First-principles data

[r2SCAN meta-GGA] wurtzite beryllia: lattice constant a = 2.694 Å, lattice constant c = 4.376 Å, density = 3.019 g/cm³, mean distance to the nearest neighbour = 1.645 Å, shortest distance from Be to its first shell of neighbours = 1.645 Å, longest distance from Be to its first shell of neighbours = 1.653 Å; vs experimental value: a = 2.7, c = 4.384 Å (hexagonal), density 3 g/cm³ (fiber)
[HSE06 hybrid DFT] SnCl2 (C2/m), -1.2% biaxial strain in the (100) plane: computed smallest direct gap = 3.179 eV; vs experimental value: unstrained SnCl2 (Pnma): band gap 3.9 eV (300 K, diffuse reflectance)
[DFT-LDA] BSi₂P (I4̄2d, no. 122), -1.2% uniaxial deformation along [100]: energy relative to the unstrained cell = 1.264 meV/atom, uniaxial stress, positive in tension = -2.216 GPa
[Hartree-Fock] InCl₃ (indium(III) chloride) (C2/m, no. 12): computed band gap = 12.6 eV
[AM05] HfTa₃Nb₂C₆ (P3m1, no. 156): energy of formation = -0.7 eV/atom
[AM05] wurtzite CdS (P63mc) (remark: doubtful): mean electronic relative permittivity = 6.087, long-wavelength refractive index (mean over directions) = 2.467; vs experimental value: electronic permittivity 5.3, refractive index 2.32
[r2SCAN+D3(BJ)-ATM] NbSbP₂O₁₀ (P4mm, no. 99): static permittivity = 11
[HSE06+D3(BJ)] NbHgI₄ (C2/m, no. 12): lowest optical phonon at the zone centre (negative if imaginary) = 29.92 cm⁻¹
[TASK] ordered Sn₀.₁₂₅Si₀.₈₇₅ (Amm2, no. 38): computed smallest direct gap = 0.773 eV
[HSE06 hybrid DFT] Al₄CO₄ (aluminum tetraoxycarbide) (I4̄, no. 82): computed band gap = 4.5 eV
[r2SCAN50] In3PAsBi (Imm2), on the lattice of In3PAsSb: computed smallest direct gap = 1.840 eV
[HSE06+BSE] cubic strontium titanium oxide, applied [110]–[001] shear of +1.12%: refractive index at 589 nm with excitons = 2.522; vs experimental value: unstrained SrTiO3 (cubic perovskite, Pm-3m): refractive index 2.38 (single crystal, n0)
[GGA-PBEsol] LaPtP (P6₃/mmc, no. 194): volume = 21 Å³/atom
[r2SCAN+D4] ordered GaAs₀.₂₅Sb₀.₇₅ (Pmm2, no. 25): volume = 27 Å³/atom
[PET-OMAD-S+D3(BJ) (machine-learned potential)] Ca₂CdIBr₅ (Cm, no. 8): lowest optical phonon at the zone centre (negative if imaginary) = 30.36 cm⁻¹
[DFT-LDA] RbNaCdSnS₄ (I4̄, no. 82): computed band gap = 1.8 eV
[HSE06 hybrid DFT] AlBAs₂ (R3m, no. 160), pressure: 20 GPa: computed band gap = 0.5 eV
[GGA-PBEsol] ordered Cd₀.₆Zn₀.₄S₀.₆Se₀.₄ (R3m, no. 160) (remark: doubtful): mean electronic relative permittivity = 6.895, mean lattice thermal conductivity at 300 K = 8.830 W/(m K), lattice thermal conductivity across the c axis at 300 K = 9.526 W/(m K), lattice thermal conductivity along the c axis at 300 K = 7.438 W/(m K), mean lattice thermal conductivity at 300 K with a single isotope of each element = 9.136 W/(m K), long-wavelength refractive index (mean over directions) = 2.626
[TM] Ti₂RuSi₂ (Immm, no. 71): energy of formation = -0.8 eV/atom
[r2SCAN+D3(BJ)] Zr₂SiAsTe₂ (P4̄m2, no. 115), biaxial ε∥ = +0.75%, (001) plane: strain normal to the (001) plane = -0.758 %
[MACE-MPA-0 (machine-learned potential)] TaVRu2 (P4/mmm): elastic constant C44 = 68.58 GPa, Poisson's ratio (Hill average) = 0.352, longitudinal speed of sound in a polycrystal = 5.158 km/s, transverse speed of sound in a polycrystal = 2.467 km/s, elastic Debye temperature = 335.6 K
[rVV10] Zr₂PbAsTe₂ (P4̄m2, no. 115): computed band gap = 0.0 eV
[HSE06 hybrid DFT] VP (vanadium phosphide) (I4₁md, no. 109), lattice fixed to that of WP: computed band gap = 0.0 eV
[r2SCAN meta-GGA] Ti₄AsInN₂ (P6̄m2, no. 187): energy of formation = -1.3 eV/atom